DFT results

(110)-oriented zinc-blende GaAs surface, 18.1 Å film
functional: r²SCAN
ionization potential: 5.17 eV
experiment: ionisation energy 5.56 eV ((110) face)

WMo2 in I4/mmm, #139
functional: DFT-LDA
density of states within about 0.2 eV of the Fermi level: 0.575 states/eV per atom
mean Fermi velocity: 7.066 10⁵ m/s

LiNbO2 in P63/mmc, P substituting for O, 1 in 16
functional: DFT-LDA
substitution energy: 6.63 eV

MgCd3Pb2O8 in R-3m, #166
functional: MACE-MPA-0 (machine-learned potential)
shear modulus (Hill average): 38.23 GPa
Young's modulus (Hill average): 103.2 GPa
highest zone-centre vibration of the computed cell: 544.3 cm⁻¹
energy of mixing from Cd2PbO4 and Mg2PbO4 in the Fd-3m structure: 20.37 meV/atom
Poisson's ratio (Hill average): 0.349
longitudinal speed of sound in a polycrystal: 4.722 km/s

WMoC2 in P-3m1, (10-10) surface, 7.6 Å film
functional: GGA-PBEsol
work function: 4.76 eV

SnO in Pmn21, #31, 2D form, 4 layers
functional: r2SCAN+rVV10
ionization potential: 5.23 eV
experiment: SnO (P4/nmm): ionisation energy 4.65 eV (film, p-type, measured in air, photoelectron spectroscopy in air)

(11-20)-oriented B2AsSb surface in R3m, #160, 8.9 Å film
functional: RPBE
electron affinity: 4.26 eV

Sb2Se2Te in R3m, #160
functional: r2SCAN+D3(BJ)
calculated band gap: 0.30 eV

CdCl2-type NiCl2 in R-3m, sheet, 3 layers
functional: r²SCAN
electron affinity: 4.96 eV

rock-salt NiO, Li dopant on a Ni site (Li_Ni), 25% Li
functional: PW91
remark: not the ground state
density of states within about 0.4 eV of the Fermi level: 0.704 states/eV per atom
net spin moment of the cell: 0.001 μB
largest spin moment on one atom: 0.000 μB

MgZnSi2O6 in R3, #146, Ga dopant on a Si site (Ga_Si) (site 2 of 2), 25% Ga
functional: mBJ
remark: doubtful
net spin moment of the cell: 1 μB
largest spin moment on one atom: 0.218 μB

BaSrTi2O6 in R3m, N substituting for O (5-fold site), 16.7% N
functional: GGA-PBEsol
remark: doubtful
largest spin moment on one atom: 0.507 μB

Ir3Ni2 in C2/m
functional: GGA-PBEsol
density of states within about 0.2 eV of the Fermi level: 1.371 states/eV per atom

(10-10)-oriented PdNi2 surface in P-3m1, #164, 4.6 Å film
functional: GGA-PBE
remark: doubtful
density of states within about 0.2 eV of the Fermi level: 1.771 states/eV per atom
largest spin moment on one atom: 0.865 μB

SbOBr in P4/nmm
functional: PBE+D3(BJ)
volume: 19.8 Å³ per atom

LaPtIn in P-62m, #189
functional: WC
density of states within about 0.4 eV of the Fermi level: 0.662 states/eV per atom

(010)-oriented Pb3S2Se surface in Immm, #71, 12.0 Å film
functional: HSEsol
calculated smallest direct gap: 1.516 eV

PbGeSi4C4Sn2 in Cm
functional: PET-OMAD-S (machine-learned potential)
elastic Debye temperature: 297.0 K

(001)-oriented B20 CrSi surface, 6.8 Å film
functional: GGA-PBEsol
remark: doubtful
density of states within about 0.2 eV of the Fermi level: 0.897 states/eV per atom

(110)-oriented HfSiO4 surface in F-43m, #216, 5.8 Å film
functional: PBE0@PBE
calculated band gap: 3.44 eV
experiment: bulk HfSiO4 (amorphous): band gap 6.0 eV

tetragonal WSi2, under -3.6% of biaxial strain in the (001) plane
functional: GGA-PBEsol
lattice constant a: 3.089 Å
lattice constant c: 7.954 Å
experiment: unstrained WSi2 (C11b, I4/mmm): a = 3.2, c = 7.81 Å

Ga4PN3 in P-43m, #215, Se dopant on a P site (Se_P), 1 in 4
functional: GGA-PBEsol
remark: doubtful
substitution energy: -0.15 eV

Li2MgAg4Zn in R-3m, #166
functional: PET-OMAD-S (machine-learned potential)
formation energy: -0.20 eV per atom

ordered SnSe1.25S0.75 in Cm, #8
functional: SevenNet-l3i5 (machine-learned potential)
formation energy: -0.34 eV per atom